DFT results

Q: What does HSE06 give for CdI2-type PdTe₂?
A: The formation enthalpy is -0.39 eV atom⁻¹.
Experimentally, PdTe2 (P-3m1) has a formation enthalpy of -75.75 kJ/mol (298.15 K, solution calorimetry).

Q: What does RPBE give for B2 ZrRu in Pm-3m?
A: The cell volume per atom is 17.8 Å³/atom.
In experiments on it, the volume is 17.16 Å³/atom (diffraction).

Q: What does G0W0@r2SCAN give for 1T-GeI₂ (after r2SCAN+rVV10 structural relaxation)?
A: The calculated energy gap is 2.86 eV.
In experiments on it, the band gap is 2.59 eV (optical measurement).

Q: What does r2SCANh give for monoclinic Mo₄Y₂O₁₅ in P2₁/c?
A: The calculated minimum direct band gap is 4.72 eV.

Task: estimate the optB86b-vdW result for orthorhombic CuCa₂O₃ in Immm.
Answer: elastic stiffness coefficient c33 272 GPa, elastic stiffness coefficient c44 104 GPa and elastic stiffness coefficient c66 40.3 GPa

Task: estimate the r2SCANh result for xenotime YPO₄.
Answer: frequency of the highest optical mode at Γ with LO–TO splitting 1202 cm⁻¹

Q: What does r2SCANh give for B20 RuGe in P213?
A: The formation enthalpy is -0.36 eV atom⁻¹.

Q: What does r2SCAN+D3 give for corundum (Al₂O₃)?
A: The high-frequency relative permittivity is 3.05.
In the lab, Al2O3 (R-3c) shows an electronic permittivity of 3.1 (single crystal, 300 K).

Task: estimate the r2SCANh result for CaGeO3 perovskite in Pnma.
Answer: cell volume per atom 10.2 Å³/atom
In experiments on it, the volume is 10.32 Å³/atom (diffraction).

Task: estimate the r2SCAN+D3 result for B2 AlFe.
Answer: cell volume per atom 12.3 Å³/atom
Experiment gives it a volume of 12.32 Å³/atom (diffraction).

Task: estimate the optB86b-vdW result for trigonal TiBr₂ in P3̄m1.
Answer: local spin moment on Ti 1.27 μ_B

Task: estimate the PBE0 result for orthorhombic Fe₂CoO₄ in Imma.
Answer: formation enthalpy -1.73 eV atom⁻¹
In experiments on Fe2CoO4 (Fd-3m), the formation enthalpy is -1087.4 kJ/mol (298 K).

Q: What does vdW-DF2 give for AlB2-type MgB₂ in P6/mmm?
A: The isotropic modulus of rigidity is 107 GPa, the isotropic modulus of elasticity E is 256 GPa, the isotropic Poisson's ratio is 0.197, the elastic stiffness coefficient c11 is 408 GPa, the elastic stiffness coefficient c12 is 53.9 GPa and the elastic stiffness coefficient c13 is 28.4 GPa.
When it is measured, the shear modulus is 115.3 GPa (ceramic, resonant ultrasound spectroscopy), the Young's modulus is 385 GPa (single crystal, 60 mN load, inclusion grains in sintered sample, nanoindentation) and the Poisson's ratio is 0.183 (ceramic, resonant ultrasound spectroscopy).

Task: estimate the revPBE+D3 result for α-Li2IrO3 in C2/m.
Answer: formation enthalpy -1.39 eV atom⁻¹

Q: What does r2SCAN+D4 give for layered perovskite Nb₂Sr₂O₇ in Cmc2₁?
A: The cell length a is 3.957 Å, the unit-cell parameter b is 26.759 Å and the cell length c is 5.721 Å.
Experimentally, it has a = 3.933, b = 26.726, c = 5.683 Å (on the paper's own axes).

Q: What does BEEF-vdW, with its ensemble's spread give for orthorhombic GeSe?
A: The formation enthalpy is -0.25 eV atom⁻¹.
As measured, it has a formation enthalpy of -50.3 kJ/mol (298.15 K, fluorine combustion calorimetry).